DFT results

Q: What does WC give for α-Co (0001) (10.1 Å film)?
A: The magnetic moment is 1.63 μB/atom.

Task: estimate the BLYP+D3(BJ) result for Al2O3 (11-20) [R-3] (9.6 Å film) (remark: doubtful: it includes the strain energy of another functional's geometry).
Answer: surface energy 2.39 J/m2
As measured, Al2O3 (phase not stated) has a mean surface energy of 0.905 J/m² (face).

Task: estimate the PBE result for Sn9Pb3O16 [C222].
Answer: electron effective mass 0.26 m_e

Task: estimate the LDA result for Hf3Rh3Si2Ge [P-6].
Answer: density of states within about 0.4 eV of the Fermi level 0.582 states/eV per atom

Task: estimate the r2SCAN+rVV10 result for Mg2SSe (110) [P4/mmm] (10.6 Å film).
Answer: ionization potential 5.77 eV

Task: estimate the PBEsol result for Te3Se [Im-3m].
Answer: density of states within about 0.4 eV of the Fermi level 0.581 states/eV per atom

Task: estimate the PBEsol result for germanium at the silicon position (site 1 of 2) in La2Pt3AuSi4 [C2] (1 in 12).
Answer: substitution energy 0.40 eV

Task: estimate the r2SCAN+rVV10 result for a neutral zinc monovacancy in ZnZr2 [I4/mmm] (27-atom cell).
Answer: density of states within about 0.4 eV of the Fermi level 0.883 states/eV per atom

Q: What does LDA give for MgCuSe2 (100) [Pmn2_1] (6.0 Å film)?
A: The density of states within about 0.2 eV of the Fermi level is 0.708 states/eV per atom.

Task: estimate the PBE result for ScIn4AlN6 [Cm].
Answer: lattice constant a 12.78 Å, lattice constant b 3.484 Å and lattice constant c 8.254 Å

Q: What does PBE0@PBE give for Al2GeSiO7 (010) [Cm] (7.8 Å film)?
A: The electron affinity is 3.54 eV.

Q: What does LDA give for WCrB8 [C2/m]?
A: The density of states within about 0.4 eV of the Fermi level is 0.135 states/eV per atom.

Task: estimate the PBE result for Mg4ZnS5 (100) [C2/m] (21.2 Å film).
Answer: mean distance to the nearest neighbour 2.487 Å, distance between the film's outermost nuclei 20.67 Å and shortest distance between two atoms 2.268 Å

Q: What does PBEsol give for Ti2NbN3 (001) [I4/mmm] (19.2 Å film)?
A: The work function is 3.28 eV.

Q: What does r²SCAN give for a neutral Al vacancy (site 4 of 4) in Ti2NbAl9 [P-1] (24-atom cell)?
A: The density of states within about 0.4 eV of the Fermi level is 0.484 states/eV per atom.

Task: estimate the MACE-MPA-0 (machine-learned potential) result for In3PAsSb (010) [Cm] (4.4 Å film).
Answer: surface energy 0.38 J/m2

Task: estimate the PBE result for MgZn (001) [C2/m] (4.6 Å film).
Answer: calculated band gap 0.00 eV
Measurements on bulk MgZn (phase not stated) find a band gap of 0 eV (metallic, no gap).

Task: estimate the rVV10 result for a two-dimensional crystal of MoSeTe [P3m1] (4 layers) (remark: doubtful).
Answer: ionization potential 5.63 eV

Q: What does revPBE give for the (010) surface of AgCu2Sn [P21/m] (8.9 Å film)?
A: The calculated band gap is 0.00 eV.

Q: What does PET-OMat-S (machine-learned potential) give for TiRuSi [Pnma]?
A: The volume is 14.6 Å³/atom.
Experimentally, TiRuSi (Ima2) has a volume of 14.16 Å³/atom (diffraction).

Task: estimate the PBEsol result for In4AlGaPAs5 [Cm].
Answer: mean distance from Ga to its 4 nearest neighbours 2.467 Å and mean distance from Al to its 4 nearest neighbours 2.472 Å

Task: estimate the PBE0@PBE result for β-Si3N4 (0001) (7.3 Å film).
Answer: calculated band gap 4.09 eV
As measured, bulk Si3N4 (amorphous) has a band gap of 5.0 eV (stoichiometric).

Q: What does PBE give for gallium at the hafnium position in MgHfN2 [I-42d] (1 in 8)?
A: The lattice constant a is 4.825 Å, the lattice constant c is 9.668 Å, the mean distance from the doped site to its 4 nearest neighbours is 2.002 Å and the change in volume per atom is -1.286 %.

Q: What does SevenNet-l3i5 (machine-learned potential) give for CuSnO2 [P4mm] (remark: doubtful: it includes the strain energy of another functional's geometry)?
A: The formation energy is -0.85 eV/atom.

Task: estimate the MEAM (force field) result for CoFe (010) [P2_1/m] (5.9 Å film).
Answer: surface energy 2.28 J/m2

Task: estimate the r²SCAN result for a neutral magnesium monovacancy in MgZn3S3Te [P3m1] (32-atom cell, from the pure elements) (remark: doubtful: it includes the strain energy of another functional's geometry).
Answer: formation energy 4.98 eV

Task: estimate the PBE0@PBE result for a neutral Li interstitial in calcite CaCO3 [R-3c] (40-atom cell).
Answer: calculated gap between filled and empty levels 3.587 eV, net spin moment of the cell 1 μB and largest spin moment on one atom 0.198 μB

Task: estimate the PET-MAD-S 1.6 (machine-learned potential) result for NbW3 [Cmmm].
Answer: volume 16.4 Å³/atom

Task: estimate the PBEsol+D3(BJ) result for Ga2AlPAs2 (010) [Cm] (4.0 Å film).
Answer: electron affinity 3.73 eV

Task: estimate the PBEsol result for Al2InGaTe3Se [Immm] (remark: doubtful: the cell and its end members may not have kept one structure).
Answer: energy of mixing from In3GaTe3Se and Al3GaTe3Se in the Immm structure 16.88 meV/atom

Task: estimate the HSE06@PBE result for BaSrZr2O6 [P4/mmm].
Answer: calculated band gap 5.09 eV

Q: What does PBE+D3(BJ) give for MoSSe [P-3m1]?
A: The lattice constant a is 3.211 Å and the lattice constant c is 12.40 Å.